Calculated properties

## Sr2TiSnO6 (No. 87), +1.2% biaxial strain in the (001) plane
GGA-PBE results
electron effective mass m*: 0.60 mₑ

## Ba2ZrTiO6 (Amm2), +1.12% shear strain between [010] and [100]
PBE+U results
electron effective mass m*: 0.65 mₑ

## CoNi3O4 (No. 65), +1% uniaxial strain along [001]
GGA-PBE results
electronic density of states near the Fermi level (within about 0.2 eV): 0.664 states/eV per atom
electron spin polarization in an energy window around EF: -32.86 %
maximum spin magnetic moment on a single atom: 2.468 μ_B
E_strained − E_unstrained: 0.169 meV/atom
uniaxial tensile stress (negative in compression): 1.150 GPa

## ordered WS1.5Se0.5, two-dimensional (2D) nanosheet, +1% biaxial strain in its plane
DFT-LDA results
directionally averaged hole effective mass (harmonic mean): 1.736 mₑ

## KLiTa2O6 (No. 155)
GGA-PBEsol results
theoretical density: 7.043 g cm⁻³
average nearest-neighbor distance ⟨dNN⟩: 2.067 Å
a-axis length: 5.480 Å
Ta-site bond length averaged over the 6 nearest neighbours: 1.980 Å

## ZrSnS2Se2 (No. 10), -1.5% biaxial strain in the (100) plane
PBE+D3(BJ) results
cell volume per atom: 23.2 Å³ per atom

## Ga8Te3Se3S2 (No. 8), +1.5% uniaxial strain along [010]
PBE+D3(BJ) results
maximum first-shell bond length around tellurium: 2.664 Å
average strain perpendicular to the loading direction: -0.347 %

## ordered Sc0.5In0.5N (No. 123)
GGA-PBEsol results
remark: doubtful
directionally averaged hole effective mass (harmonic mean): 0.527 mₑ

## Co4GeSi3 (R3)
GFN1-xTB (tight binding) results
cell volume per atom: 11.6 Å³ per atom

## ordered Cd0.5Zn0.5O (No. 166), on the lattice of MgZnO2
GGA-PBEsol results
directionally averaged hole effective mass (harmonic mean): 0.668 mₑ

## CdI2-type SnSe2, -1% uniaxial strain along [1-100]
rev-vdW-DF2 results
E_strained − E_unstrained: 0.693 meV/atom
uniaxial tensile stress (negative in compression): -0.827 GPa

## GaAl2BN4 (No. 25)
DFT-LDA results
electron effective mass m*: 0.40 mₑ

## HfTe2 (No. 194)
DFT-LDA results
electronic density of states near the Fermi level (within about 0.2 eV): 0.343 states/eV per atom
total energy relative to the octahedrally coordinated 1T polytype: 145.7 meV/atom

## Mn3Fe3SnGe (P-6m2), at 10 GPa
GGA-PBEsol results
cell volume per atom: 11.7 Å³ per atom

## AuSbCl2I2 (No. 156), at 3 GPa
PBE+D3(BJ) results
a-axis length: 4.253 Å
lattice constant c: 10.29 Å
theoretical density: 6.630 g cm⁻³
average nearest-neighbor distance ⟨dNN⟩: 2.831 Å
Au-site bond length averaged over the 6 nearest neighbours: 2.826 Å

## Cs2PbCdBr6 (No. 25), +2.4% uniaxial strain along [010]
r2SCAN+rVV10 results
calculated minimum direct band gap: 2.405 eV

## Hf2SiN4 (No. 122), on the lattice of Ge2SiN4
WC results
calculated band gap: 1.14 eV

## In2GaAl2Sb5 (No. 160)
PET-MAD-S 1.6 (machine-learned potential) results
cell volume per atom: 31.5 Å³ per atom

## Au2PdIn (No. 47)
rev-vdW-DF2 results
formation energy: -0.27 eV per atom

## Cr3FeO6 (No. 146), -1% biaxial strain in the (0001) plane
GGA-PBE results
avg. in-plane stress (+ = tension): -2.737 GPa

## Sr2ZrTiO6 (No. 99)
GGA-PBE results
energy relative to the Pmm2 phase: 5.04 meV/atom

## Pb3Si5 (No. 25)
r²SCAN results
electronic density of states near the Fermi level (within about 0.2 eV): 0.207 states/eV per atom

## Sr5Al9 (No. 166)
GGA-PBE results
cell volume per atom: 25.3 Å³ per atom
experiment: volume 25.47 Å³/atom (diffraction)

## W5Mo3 (P2), at 16 GPa
r²SCAN results
a-axis length: 2.695 Å
cell length b: 8.829 Å
lattice constant c: 5.165 Å
theoretical density: 16.56 g cm⁻³
average nearest-neighbor distance ⟨dNN⟩: 2.694 Å
shortest Mo nearest-neighbour distance: 2.692 Å

## Sc2AlBiO6 (R3), R3 order with 100% unlike pairs
HSE03 results
calculated band gap: 3.38 eV

## ferroelectric LiNbO3, +1.5% biaxial strain in the (0001) plane, other dimensions held
HSE results
calculated band gap: 4.85 eV
experiment: unstrained LiNbO3 (R3c): optical gap 3.78 eV (single crystal, indirect, non-reduced crystal, optical absorption)

## Ga5P4As (R3m)
GFN1-xTB (tight binding) results
cell volume per atom: 22.8 Å³ per atom

## LaZn2 (No. 74)
r²SCAN results
cell volume per atom: 22.1 Å³ per atom
experiment: volume 23.00 Å³/atom (diffraction)

## L12 La3In (No. 221)
MACE-MPA-0 (machine-learned potential) results
formation energy: -0.31 eV per atom

## InY2AlN4 (No. 156), -1% biaxial strain in the (0001) plane
GGA-PBEsol results
a-axis length: 3.561 Å
lattice constant c: 11.12 Å
theoretical density: 5.106 g cm⁻³
average nearest-neighbor distance ⟨dNN⟩: 2.079 Å
shortest In nearest-neighbour distance: 2.165 Å
maximum first-shell bond length around indium: 2.166 Å

## HfNbFe4 (No. 216)
GGA-PBEsol results
magnetic moment per atom: 0.94 Bohr magnetons per atom

## CsCl-type GdCd (Pm-3m), on the lattice of TmCd
GGA-PBEsol results
average nearest-neighbor distance ⟨dNN⟩: 3.203 Å
Gd-site bond length averaged over the 8 nearest neighbours: 3.203 Å